## monoclinic MnSbS₃ (space group C2/m, #12)
r²SCAN+rVV10 results
maximum local moment m_max: 4.21 μB
magnetic polarization J: 0.00 T
energy change from FM to the most stable non-FM ordering: -34 meV per magnetic atom

## cubic Mg₂₄Zn₇TiTe₃₂ (space group P-43m, #215)
r²SCAN+rVV10 results
modulus of rigidity: 15 GPa
Young's modulus E: 39 GPa

## cubic K₃SbTe₃ (space group P2₁3, #198)
r²SCAN+rVV10 results
cell volume per atom: 39.2 Å³ per atom
expt.: volume = 40.09 Å³/atom (diffraction)

## monoclinic Lu₂MgTe₄ (space group P2/m, #10)
HSE06 results
calculated lowest direct bandgap: 1.25 eV
calculated Eg (with SOC): 0.77 eV

## orthorhombic Li₄Pr₃Ge₄ (space group Immm, #71), (110) surface plane
r2SCAN results
WF: 2.63 eV

## orthorhombic TiO(SO₄) (space group Pnma, #62)
HSE06 results
calculated lowest direct bandgap: 3.77 eV
D_calc: 2.78 g cm⁻³
E_compound − E_competing phases: -44 meV atom⁻¹
expt.: TiO(SO4) (phase not stated): density = 2.96 g/cm³

## Ca2Co3O8 (space group C2/m)
PBEsol results
cell volume per atom: 10.9 Å³ per atom

## Ca2Ge3O8 (space group C2/m), ion: H, by: interstitial, directions: 1
r²SCAN (on a learned potential's structures, which DFT didn't relax again where its forces were small, with any size correction from that potential's own relaxations) results
hydrogen interstitial migration energy along the most favorable pathway: 0.82 eV

## triclinic Cd₃₁NiSe₃₂ (space group P-1, #2)
r2SCAN results
cell volume per atom: 22.9 Å³ per atom

## triclinic Bi₁₆PdGe₁₆Te₄₇ (space group P1, #1)
r²SCAN+rVV10 results
total magnetic moment per atom: 0.00 Bohr magnetons per atom

## cubic Sc₆Mg₂N (space group Fm-3m, #225), (110) surface plane
r2SCAN results
surface formation energy: 1.50 J/m2

## cubic MoN₂ (space group Fd-3m, #227)
DD-r²SCANH with spin-orbit coupling results
DD-r2SCANH minimum direct gap minus fundamental gap: 0.00 eV

## orthorhombic NiPdGe (space group Pnma, #62)
r2SCAN results
modulus of rigidity: 49 GPa
Young's modulus E: 134 GPa

## Mn5Co6Ga (space group Immm)
r2SCAN results
maximum local moment m_max: 2.97 μB
magnetic polarization J: 1.70 T
abs(P(EF)): 89 %
energy change from FM to the most stable non-FM ordering: 32 meV per magnetic atom

## orthorhombic Ta₃GeN (space group Cmcm, #63), (130) surface plane
RPBE results
nitrogen adsorption energy calculated with the RPBE functional: -1.24 eV

## monoclinic BaSn₂Bi (space group Cm, #8)
r2SCAN results
particle elongation (Gibbs–Wulff construction): 1
flatness of the Wulff construction: 1.159
percentage of total facet area from the dominant form in the equilibrium morphology: 26 %
weighted surface energy γ̄ (Wulff shape): 0.39 J/m2
formation energy of a 5-nanometer particle: -0.401 eV atom⁻¹
Wadell sphericity of the Wulff polyhedron: 0.94